| crystal | symmetry | case | functional | result | lab value |
|---|---|---|---|---|---|
| CoTiNi2Ge4 | No. 6 | +1% biaxial strain in the (100) plane | PET-OMAD-S (machine-learned potential) | volume 14.0 Å³/atom | - |
| Hf2TiC3 | No. 139 | - | PET-OMat-S (machine-learned potential) | formation energy -0.91 eV/atom | - |
| Au3PS4 | Pmn21 | - | DFT (PBEsol) | electron effective mass 0.44 m_e | - |
| zinc-blende GaSb | No. 216 | - | rev-vdW-DF2 | Vickers hardness (empirical estimate) 4.190 GPa; longitudinal speed of sound in a polycrystal 3.891 km/s; transverse speed of sound in a polycrystal 2.294 km/s; elastic Debye temperature 243.2 K | Knoop hardness = 4.41 GPa, longitudinal speed of sound = 4.3 km/s, transverse speed of sound = 2.52 km/s, Debye temperature = 266 K (zincblende, 300 K) |
| ordered Sn0.375Si0.625 | No. 15 | -2.4% uniaxial strain along [100] | PBE0@PBE | calculated band gap 1.44 eV | - |
| NiAs-type NiTe | No. 194 | -0.5% biaxial strain in the (0001) plane | DFT (PBEsol) | density of states within about 0.2 eV of the Fermi level 0.592 states/eV per atom; energy relative to the unstrained cell 0.596 meV/atom; mean in-plane stress, positive in tension -1.034 GPa | - |
| HgCdSeTe | R3m | - | PBE+D3(BJ) | calculated band gap 0.00 eV | - |
| osbornite (TiN) | - | -0.75% uniaxial strain along [111] | PET-MAD-S 1.6 (machine-learned potential) | energy relative to the unstrained cell 0.542 meV/atom; uniaxial stress, positive in tension -2.357 GPa | - |
| RbVWO6 | No. 46 | - | PBE+U | formation energy -2.32 eV/atom | - |
| ordered WS1.5Se0.5 | No. 156 | +3% uniaxial strain along [11-20], other dimensions held | DFT (PBE) | hole mass (harmonic mean over directions) 0.630 m_e | - |
| MnCrGa2 | No. 225 | +2.25% shear strain between [110] and [001] | BLYP | density of states within about 0.2 eV of the Fermi level 0.639 states/eV per atom; mean Fermi velocity 3.530 10⁵ m/s; spin polarisation near the Fermi level -50.93 %; largest spin moment on one atom 2.201 μB | - |
| BiSbIBr5 | - | nanosheet, +0.75% biaxial strain in its plane | HSE06@PBE | calculated smallest direct gap 3.268 eV | - |